Computed values

Within optB88-vdW, NV₂Zn [R3̄m] is found to have a volume per atom of 11.7 Å³/atom.
Within CHGNet 0.3.0 (machine-learned potential), CaC2-type BaO₂ (ε_[110] = -0.75%, uniaxial) is found to have a volume per atom of 17.3 Å³/atom. As measured, unstrained BaO2 (I4/mmm) has a volume of 16.33 Å³/atom (diffraction).
Within MEAM (force field), Cu₂Ni [P3̄m1] (ε_[112̄0] = +2.25%, uniaxial) is found to have a volume per atom of 11.6 Å³/atom.
cubic perovskite O₃RbTa was studied in PET-OMat-S (machine-learned potential), where its volume per atom equals 13.5 Å³/atom. When O3RbTa (C2/m) is measured, the volume is 16.53 Å³/atom (diffraction).
AlBNP [Pmc2₁] (+1% isotropic strain within the (001) plane) was studied in PET-OMat-S (machine-learned potential), where its volume per atom equals 11.9 Å³/atom.
Al₃PSb₂ [Imm2] (+3% isotropic strain within the (001) plane) was studied in PET-OMat-S (machine-learned potential), where its volume per atom equals 27.4 Å³/atom.
Within GFN1-xTB (tight binding), CdPb₄Se₂Te₃ [C2/m] is found to have a volume per atom of 28.3 Å³/atom.
Bi₂MgTe₄ [R3̄m] was studied in r2SCAN+rVV10+SOC, where its volume per atom equals 32.4 Å³/atom.
Within r2SCAN+SOC, ordered LaAgZn₀.₅Hg₀.₅Ga₂ [C222] is found to have a volume per atom of 20.9 Å³/atom.
Within HSE06 hybrid DFT, Hf6PtAl2 [P-62m] (-2% biaxial strain in the (11-20) plane) is found to have a volume per atom of 19.8 Å³/atom.
Within MACE-MPA-0 (machine-learned potential), Zr2NbVN4 [P3m1] is found to have a volume per atom of 11.0 Å³/atom.
Within DFT (PBEsol), BiFO₃S [P2₁/m] is found to have a volume per atom of 17.4 Å³/atom.
ScInAlN3 [P3m1] (+1% biaxial strain in the (0001) plane) was studied in HSE06 hybrid DFT, where its volume per atom equals 10.9 Å³/atom.
Within r2SCAN meta-GGA, ordered YScSe₁.₅S₀.₅ [Pm] is found to have a volume per atom of 21.6 Å³/atom.
Within r2SCAN+SOC, Zr3TiTa4Si4 [Amm2] is found to have a volume per atom of 17.8 Å³/atom.
Within vdW-DF3-opt1, AlBaCuSi₂ [I4̄m2] is found to have a volume per atom of 19.5 Å³/atom.